DFT results

vdW-DF3-opt2 predicts that triclinic C₇NH₃S (#1) (remark: doubtful: this method may have relaxed the cell to another structure than the given one) has an atomic volume of 11 Å³ per atom. As measured, it has a volume of 10.49 Å³/atom (diffraction). r²SCAN gives LiBaP (P63/mmc) an atomic volume of 26 Å³ per atom. PET-MAD-S 1.6 (machine-learned potential) predicts that monoclinic ordered Mg₀.₅Cd₀.₅Se₀.₂₅Te₀.₇₅ (#6) has an atomic volume of 33 Å³ per atom. PBEsol+D3(BJ) gives orthorhombic MgCu₂SiS₂Te₂ (#42) an atomic volume of 21 Å³ per atom. rVV10 gives monoclinic HfSn₂S₂Se₄ (#12) an atomic volume of 26 Å³ per atom. PBEsol predicts that monoclinic Tl₃Sb₂AsTe₆ (#12) (remark: doubtful: it relaxed to a cell whose proportions differ from the given one's by over 8%) has an atomic volume of 31 Å³ per atom. SevenNet-0 (machine-learned potential) gives rhombohedral InSbO₂ (#166) an atomic volume of 17 Å³ per atom. HSE06 gives NbSnPb (Cc) an atomic volume of 23 Å³ per atom. r²SCAN gives Cu4Sn3Pb5 (P-43m) an atomic volume of 24 Å³ per atom. HSE06 predicts that orthorhombic Sc₂TiO₅ (#63) has an atomic volume of 12 Å³ per atom. r²SCAN gives tetragonal LaScV₂O₈ (#119) an atomic volume of 13 Å³ per atom. r²SCAN predicts that orthorhombic Nb₅Ni (#65) has an atomic volume of 17 Å³ per atom. Measurements on Nb5Ni (Fd-3m) find a volume of 16.44 Å³/atom (diffraction). PET-OMAD-S (machine-learned potential) gives tetragonal HfCuGe₂ (#129) an atomic volume of 16 Å³ per atom. r²SCAN predicts that tetragonal Ag₂HgGeS₄ (#82) has an atomic volume of 23 Å³ per atom. MEAM (force field) gives monoclinic CoNi₂ (#15) an atomic volume of 11 Å³ per atom. HSE06+D3 gives monoclinic ordered Ti₀.₅Zr₀.₅S₂ (#15) an atomic volume of 21 Å³ per atom. r²SCAN predicts that tetragonal BaAg₂GeSe₄ (#121) has an atomic volume of 27 Å³ per atom. As measured, BaAg2GeSe4 (I222) has a volume of 26.44 Å³/atom (diffraction). PET-OMAD-S (machine-learned potential) predicts that AlInSb2 (Amm2) has an atomic volume of 25 Å³ per atom. r²SCAN predicts that triclinic CsRbLi₂SiO₄ (#2) has an atomic volume of 15 Å³ per atom. MACE-MPA-0 (machine-learned potential) gives monoclinic Ru₂Ir₂Co₅Pt (#12) an atomic volume of 13 Å³ per atom. r²SCAN predicts that Hf3TiMn3Ir (Pmmm) (remark: doubtful) has an atomic volume of 16 Å³ per atom. PET-OMat-S (machine-learned potential) predicts that rhombohedral Y₂Pd₄Sn (#166) has an atomic volume of 20 Å³ per atom. PBEsol gives monoclinic MgZr₃Sc₃Sn (#6) an atomic volume of 22 Å³ per atom. MACE-MPA-0 (machine-learned potential) gives MgHgZnCdS4 (Pm) an atomic volume of 24 Å³ per atom. SOGGA predicts that triclinic Cu₂Ag₂Al₃ (#1) has an atomic volume of 14 Å³ per atom. MACE-MPA-0 (machine-learned potential) gives triclinic Li₂SnPb₃Cl₁₀ (#1) (remark: doubtful: it relaxed to a cell whose proportions differ from the given one's by over 8%) an atomic volume of 31 Å³ per atom. r²SCAN predicts that tetragonal V₅Cr₄ (#139) has an atomic volume of 12 Å³ per atom. r²SCAN predicts that monoclinic Cu₂ZnSnSe₄ (#5) has an atomic volume of 23 Å³ per atom. Measurements on Cu2ZnSnSe4 (I-42m) find a volume of 22.93 Å³/atom (diffraction). rev-vdW-DF2 predicts that monoclinic TaS₂ (#8) has an atomic volume of 19 Å³ per atom. Measurements on TaS2 (Fmm2) find a volume of 35.06 Å³/atom (diffraction). r²SCAN predicts that tetragonal MgEr₂ (#139) (remark: doubtful) has an atomic volume of 29 Å³ per atom. r²SCAN predicts that tetragonal Pt₄Ni₃PdAu₄Ga₄ (#107) has an atomic volume of 15 Å³ per atom. r²SCAN predicts that triclinic La₂Co₂BC₃ (#1) has an atomic volume of 14 Å³ per atom.